First-principles data

crystal; symmetry; case; method; remark; result; measured
Sb4S3Se2Te; P3m1; -0.75% uniaxial strain along [1-100]; HSE06+D3; -; calculated E_gap 0.68 eV; -
MnFe3S4; P-42m; on the lattice of MnFe3Se4; AM05; -; total magnetic moment per atom 0.15 μ_B/atom; -
NaLiMnS2; Cm; -; DFT-r2SCAN; -; "shear modulus (VRH average) 23.81 GPa; VRH-averaged elastic modulus E 59.77 GPa; maximum local spin moment 4.266 μB; Poisson's ratio (Hill) 0.255; longitudinal acoustic velocity (polycrystalline average) 5.263 km/s; transverse wave speed cT in a polycrystalline solid 3.017 km/s"; -
Pd2Pt6In; Imm2; -; OFR2; -; DOS near EF (about ±0.2 eV) 1.040 states/eV per atom; -
C8H10ClN3O; P-1; at 0.5 GPa; rVV10; -; V/N 9.6 Å³ per atom; C8H10ClN3O (P-1) at ambient pressure: volume 10.06 Å³/atom (150 K, diffraction)
Cu2MnHfS4; Fmm2; -; DFT-PBEsol; -; V/N 19.3 Å³ per atom; -
Mn3Al2Sn; Cmmm; -; HSEsol; -; "DOS near EF (about ±0.2 eV) 0.414 states/eV per atom; spin polarisation near the Fermi level -57.06 %; maximum local spin moment 3.540 μB"; -
wurtzite AlN; P6_3mc; +4.5% shear strain between [1-100] and [11-20]; DFT-HSE06; -; calculated E_gap 5.60 eV; unstrained AlN (P63mc): band gap 6.1 eV (direct)
Co2NiIn2; R3m; -; DFT-HSE06; -; "DOS near EF (about ±0.2 eV) 0.305 states/eV per atom; spin polarisation near the Fermi level -29.85 %; maximum local spin moment 1.974 μB"; -
AlAu5P; P4/mmm; -; DFT (LDA); -; DOS near EF (about ±0.2 eV) 0.349 states/eV per atom; -
KTlBiH; P3m1; -; vdW-DF2; -; K0 14 GPa; -
TiGa7; Fm-3m; -1% biaxial strain in the (001) plane; HSEsol; -; "DOS near EF (about ±0.2 eV) 0.460 states/eV per atom; strain-induced change in total energy 0.859 meV per atom; average in-plane normal stress (+ tensile, − compressive) -0.838 GPa"; -
C6H6In2F2O4; P-1; at 0.5 GPa; AK13; doubtful; harmonic mean of the directional hole effective masses 4.599 m₀; -
MgCdHgS3; C222_1; -; PET-OMat-S (machine-learned potential); -; K0 52 GPa; -
Pd5P; Cmme; -; MACE-MPA-0 (machine-learned potential); -; formation energy -0.13 eV per atom; -
Cu2SiSe4; I-42m; -; DFT (LDA); -; calculated E_gap 0.00 eV; -
Cu3LaAs2; P-3m1; -; DFT (LDA); -; V/N 16.3 Å³ per atom; -
SrTa2O6; C2/m; +1.5% biaxial strain in the (100) plane; PBE0; -; calculated E_gap 6.43 eV; unstrained SrTa2O6 (phase not stated): band gap 4.4 eV (powder)
SnBrCl; Cmmm; -; rev-vdW-DF2; -; electron effective mass m* 0.30 m₀; -
MgLa2GeO6; R-3; -3% biaxial strain in the (0001) plane; mBJ; doubtful; harmonic mean of the directional hole effective masses 1.886 m₀; -
C14H14N4O4; P-1; +3% biaxial strain in the (001) plane, other dimensions held; rVV10; -; calculated E_gap 1.62 eV; -
Ta2Ni12Si7; P-3; -; DFT-r2SCAN; -; "ρ 8.441 g/cm3; mean nearest-neighbor separation 2.284 Å; unit-cell edge length a 9.076 Å; unit-cell edge length c 3.483 Å; average distance from the Ta site to its 20 nearest neighbors 2.992 Å"; -
B2PAs; R3m; -; GLLB-SC; -; electron effective mass m* 0.30 m₀; -
Ti3VO8; Immm; +0.75% biaxial strain in the (100) plane; DFT-HSE06; -; maximum local spin moment 0.982 μB; -